First-principles data

| Crystal | Space group | Case | Method | Remark | Result | experiment |
|---|---|---|---|---|---|---|
| Ti4ZnSiC2 | P-6m2 | neutral Ti vacancy (site 2 of 2), 32-atom cell | GGA-PBE | - | average outward displacement of the defect's nearest neighbors 0.076 Å; maximum host-atom displacement 0.111 Å | - |
| In | I4/mmm | (001) surface, 13.7 Å film | PW91 | doubtful: it includes the strain energy of another functional's geometry | surface energy γ 0.34 J/m^2 | In (I4/mmm): mean surface energy = 0.63 J/m² (generally measured just below melting point) |
| chalcopyrite silver indium telluride | - | neutral Te-on-In antisite (TeIn), 32-atom simulation cell | GGA-PBE | doubtful | net spin magnetic moment per cell 0.249 μ_B; maximum site-projected spin moment 0.063 μ_B | - |
| Li2ScInO4 | I-4m2, no. 119 | substitutional Zn on the Li site (ZnLi) (site 1 of 2), 1/8 substitution | GGA-PBEsol | - | a 4.287 Å; lattice parameter c 9.292 Å; average bond length at the dopant site (4 nearest neighbors) 2.122 Å; atomic volume change ΔΩ/Ω_0 1.942 % | - |
| Na2La2Sb2O | Imm2, no. 44 | (100) slab, 11.7 Å slab | MACE-MPA-0 (machine-learned potential) | - | surface energy γ 0.54 J/m^2 | - |
| VC | Immm | - | GGA-PBEsol | - | density of states within about 0.4 eV of the Fermi energy 0.565 states/eV per atom | - |
| Al8As7Sb | Pm, no. 6 | neutral Al-on-As antisite (AlAs) (site 6 of 7), supercell size: 32 atoms, reference: pure elements | SevenNet-0 (machine-learned potential) | - | energy of formation 2.29 eV | - |
| La2Ni5Cu5 | Amm2 | - | optB88-vdW | - | density of states within about 0.4 eV of the Fermi energy 0.534 states/eV per atom | - |
| PtNiGe2 | Pmc21, no. 26 | (010) slab, 6.0 Å slab | GGA-PBE | doubtful: it includes the strain energy of another functional's geometry | surface energy γ 1.56 J/m^2 | - |
| BiSbSe3 | C2/m, no. 12 | nanosheet, N = 2 layers | revPBE+D3(BJ) | - | electron affinity 4.78 eV | - |
| corundum-type indium(III) oxide | R-3c, no. 167 | (0001) slab, 4.9 Å slab | HSE06@PBE | - | electron affinity 4.11 eV | In2O3 (Ia-3): electron affinity = 4.5 eV |
| Os2P2NCl | Pc, no. 7 | (010) slab, 16.8 Å slab | GGA-PBE | doubtful: it includes the strain energy of another functional's geometry | surface energy γ 0.09 J/m^2 | - |
| manganese bismuth | P63/mmc, no. 194 | (11-20) slab, 8.4 Å slab | WC | - | density of states within about 0.2 eV of the Fermi energy 0.526 states/eV per atom; spin polarisation near the Fermi level -15.99 %; maximum site-projected spin moment 3.918 μ_B | - |
| Ga4AlP4As | Cm, no. 8 | - | PET-OMat-S+D3(BJ) (machine-learned potential) | - | V/N 20.7 Å3/atom | - |
| Al4P3As | Cm, no. 8 | (010) slab, 3.9 Å slab | PBE+D3(BJ) | - | valence band maximum below the vacuum level 5.92 eV | - |
| indium phosphide | - | (110) slab, 14.5 Å slab | GGA-PBEsol | - | calculated energy band gap 1.00 eV | bulk InP (F-43m): band gap = 1.3 eV (300 K) |
| AuCuSn2 | P-3m1, no. 164 | substitutional Hg on the Au site (HgAu), doped with 25% mercury | GGA-PBE | doubtful: differences from other cells or methods may come from unequal k-meshes, smearings or other settings | density of states within about 0.4 eV of the Fermi energy 0.360 states/eV per atom | - |
| Sr2Pd3Pt | R-3m, no. 166 | - | AM05 | doubtful: it includes the strain energy of another functional's geometry | formation enthalpy -0.63 eV atom⁻¹ | - |
| chalcopyrite ZnSnP2 | I-42d | - | PBE+D3 | - | calculated energy band gap 0.88 eV | band gap = 1.66 eV |
| GeSiO4 | C2221, no. 20 | (110) slab, 15.2 Å slab | r²SCAN | - | valence band maximum below the vacuum level 8.64 eV | - |
| Ru2Cu3Al5 | C2/m, no. 12 | (110) slab, 7.9 Å slab | GGA-PBEsol | - | mean nearest-neighbour distance 2.471 Å; distance between the top and bottom atomic planes of the slab 7.094 Å; minimum distance between any two atoms 2.442 Å | - |
| WMoSe4 | Pmmn, no. 59 | nanosheet, N = 2 layers | GLLB-SC | - | calculated energy band gap 1.85 eV | Mo0.5W0.5Se2 (monolayer, P63/mmc): optical gap = 1.57 eV (monolayer, 300 K, photoluminescence) |
| Mg2GeSiN4 | Pc, no. 7 | substitutional S on the N site (SN) (site 1 of 4), doped with 6.25% sulfur | r²SCAN | - | a 5.152 Å; cell length b 6.610 Å; lattice parameter c 5.540 Å; average bond length at the dopant site (2 nearest neighbors) 2.206 Å; atomic volume change ΔΩ/Ω_0 5.819 % | - |
| LaLuO3 | Pnma | (100) surface, 11.8 Å film | DFT-LDA | - | mean nearest-neighbour distance 2.167 Å; distance between the top and bottom atomic planes of the slab 10.44 Å; minimum distance between any two atoms 2.045 Å | - |
| Na2Mg2SbAs | Pmma, no. 51 | substitutional Te on the Sb site (TeSb), 1/4 substitution | PET-OMat-S (machine-learned potential) | - | energy of substitution -0.36 eV | - |
| Lu2GeSiO7 | Cm | - | MACE-MPA-0 (machine-learned potential) | - | G_VRH 61.27 GPa; Hill-averaged Young's modulus 161.5 GPa; highest Γ-point phonon frequency of the simulation cell 993.7 1/cm; ν_H 0.318; speed of sound (longitudinal, polycrystalline) 5.976 km s⁻¹; transverse acoustic velocity v_T in polycrystalline form 3.088 km s⁻¹ | - |
| Ti3TaSi8 | Cm, no. 8 | substitutional Zr on the Ti site (ZrTi) (site 1 of 2), 1/6 substitution | GGA-PBE | doubtful: it includes the strain energy of another functional's geometry | energy of substitution -0.16 eV | - |
| thallium | Im-3m, no. 229 | (111) slab, 9.2 Å slab | GGA-PBE | doubtful | surface energy γ 0.23 J/m^2 | Tl (phase not stated): mean surface energy = 0.56 J/m² (553 K) |
| Ti3HfCN3 | R3m, no. 160 | neutral Ti-on-Hf antisite (TiHf), supercell size: 32 atoms, reference: pure elements | r²SCAN | - | energy of formation -0.13 eV | - |
| BiSbN2F2 | C2/c | - | PBE+D3(BJ) | - | calculated energy band gap 1.84 eV | - |
| Sn4SeTe3 | C2/m, no. 12 | - | GGA-PBEsol | - | a 14.55 Å; cell length b 4.391 Å; lattice parameter c 7.578 Å; β (conventional cell) 99.88 ° | - |
| CaMnO3 | Pnma | (100) surface, 5.4 Å film | GGA-PBE | not the ground state | electron affinity 4.31 eV | - |